Simulation summary

Formula  Symmetry  System  Theory  Remark  Result  experiment
CdMg2O3 (0 1 0) surface  Cc  film 10.1 angstroms in thickness  HISS  -  electron affinity 2.87 eV  -
CsF6LiTi (11-20) surface  P312  film 10.6 angstroms in thickness  MS-B86bl  doubtful: it includes the strain energy of another functional's geometry  surface energy 0.37 J/m²  -
S2Sc3Se  Immm  -  r2SCAN meta-GGA  -  lattice parameter along the a axis 3.744 angstrom; lattice constant b 5.295 angstrom; cell parameter along the c axis 11.24 angstrom; volumetric mass density 4.143 g/cm3; average nearest-neighbor distance ⟨d_NN⟩ 2.589 angstrom; min. internuclear distance 2.566 angstrom  -
Ge4Ir3La2Zn  C222  Va_La^{×} center, pure-element reservoirs, 30-atom supercell  PET-OMat-S (machine-learned potential)  -  energy of formation 3.99 eV  -
Fe2O6PbSn (0 1 0) surface  Pmn21  film 11.0 angstroms in thickness  HSE06 hybrid DFT  not the ground state  magnetization M 1.00 μ_B/atom  -
SnTi2V  -  (110)-cut slab, ~12 Å thick, indexed on the ordered crystal's axes, outermost Sn replaced by Si  r2SCAN meta-GGA  doubtful: the cells may be in different spin or electronic states, so their differences needn't come from the stated change  magnetization M 0.43 μ_B/atom  -
RbAu2AsS4  I222  -  HISS  -  computed minimum vertical band gap 2.836 eV; hole effective mass m_h* harmonically averaged over directions 0.749 m₀  -
S  P3221  -  r2SCAN+D3(BJ)  -  V/N 25.0 Å3/atom  S (Fddd): volume = 25.32 Å³/atom (diffraction)
CdCl2F2Rb2 (1 0 0) surface  I4/mmm  film 4.6 angstroms in thickness  HISS  -  valence band maximum below the vacuum level 7.86 eV  -
L12 MnNi3  -  -  optPBE-vdW  -  maximum spin magnetic moment on a single atom 3.219 μ_B  ordered moment = 3.18 μB (for Mn, ordered alloy, average Mn moment)
N5Sc6  C2/m  -  HSE06 hybrid DFT  -  V/N 12.5 Å3/atom  -
CrMoPd2Pt2  Pmm2  -  MS1  doubtful: it includes the strain energy of another functional's geometry  E_f -0.16 eV/atom  -